Calculated properties

r²SCAN+rVV10 predicts that Sc₃MgPtP₅ (space group R3m, no. 160) has a volume per atom of 18.3 Å3/atom.
r²SCAN predicts that a MnCu₃Al₄(101̄7) slab (space group R3̄m, no. 166) has a surface energy per unit area of 1.47 J/m^2.
r²SCAN+rVV10 predicts that a KTiTe₂(101̄) slab (space group Cm, no. 8) has a surface energy per unit area of 0.37 J/m^2.
r²SCAN gives AgInS₂ (space group Cm, no. 8) a crystal density of 5.36 g/cm^3 and an atomisation energy per atom of 3.31 eV per atom. Measurements on AgInS2 (chalcopyrite, I-42d) find a density of 5 g/cm³ (X-ray).
DD-RSH-CAM predicts that K₂Ca₂NClF₂ (space group R3̄m, no. 166) has a calculated minimum direct energy gap less the fundamental gap with the dielectric-dependent range-separated hybrid DD-RSH-CAM of 0.00 eV.
r²SCAN+U gives CaMg₇V₆O₁₄ (space group R3̄, no. 148) a net magnetic moment μ of 0.00 Bohr magnetons per atom.
r²SCAN+rVV10 gives CrBi₃As (space group P1̄, no. 2) an E_f of -0.08 eV per atom.
r²SCAN gives Ir₂PdGe (space group Cm, no. 8) an E_f of -0.22 eV per atom.
r²SCAN+rVV10 gives NiCoTe3 (space group P-31m) a calculated Eg of 0.00 eV.
HSE gives CaBe₃O₄ (space group P6̄2c, no. 190) an E_f of -2.83 eV per atom.
r²SCAN predicts that Ag₂HfO₃ (space group R3̄c, no. 167) has a crystal density of 8.21 g/cm^3, an energy above the convex hull of competing phases of 29 meV atom⁻¹ and an atomisation energy per atom of 5.38 eV per atom.
r²SCAN+rVV10 predicts that ScIn₃Se₆ (space group P3m1, no. 156) has a net magnetic moment μ of 0.00 Bohr magnetons per atom.
HSE predicts that CsClO₄ (space group P4/nbm, no. 125) has a calculated direct band gap of 7.45 eV.
r²SCAN gives Ti₃VN₄ (space group Pm3̄m, no. 221) a net magnetic moment μ of 0.00 Bohr magnetons per atom.
r²SCAN predicts that Ca₂SiO₄ (space group Pbcm, no. 57) has a net magnetic moment μ of 0.00 Bohr magnetons per atom.
r²SCAN predicts that Ag2PdAl (space group I4/mmm) has a net magnetic moment μ of 0.00 Bohr magnetons per atom.
r²SCAN+U gives BaTi₂O₄ (space group P2₁/m, no. 11) a largest site-resolved magnetic moment of 0.66 Bohr magnetons, a saturation magnetization of 0.00 T and an energy gain of the FM state over the most stable alternative spin configuration of -17 meV per magnetic atom.
r²SCAN gives Cu₃Zn₂O₅ (space group C2/m, no. 12) an E_f of -1.04 eV per atom.
r²SCAN gives Al₂O₂(O₂) (space group P1̄, no. 2) a volume per atom of 8.8 Å3/atom. Experiment gives Al2O2(O2) (Pnma) a volume of 9.87 Å³/atom (diffraction).
r²SCAN predicts that Cu₂MgSiTeSe₃ (space group Cm, no. 8) has an E_f of -0.55 eV per atom.
r²SCAN gives W₂NiC₂ (space group Pmm2, no. 25) an E_f of -0.06 eV per atom.
r²SCAN+rVV10 predicts that Ni₂ZrS₄ (space group P2₁/m, no. 11) has an E_f of -1.02 eV per atom.
r²SCAN gives MnScCr2Te6 (space group P-31m) a self-consistent r2SCAN anisotropy field of -20.0 T, a dimensionless magnetic hardness calculated self-consistently with r²SCAN of 0.00, an upper bound on (BH)_max from self-consistent r2SCAN of 0 kJ/m³ and a r²SCAN-calculated μ_0M_s of 0.44 T.
r²SCAN+U predicts that Ca₃FeRhO₆ (space group R3̄c, no. 167) has a volume per atom of 11.8 Å3/atom. In the lab, it shows a volume of 11.94 Å³/atom (diffraction).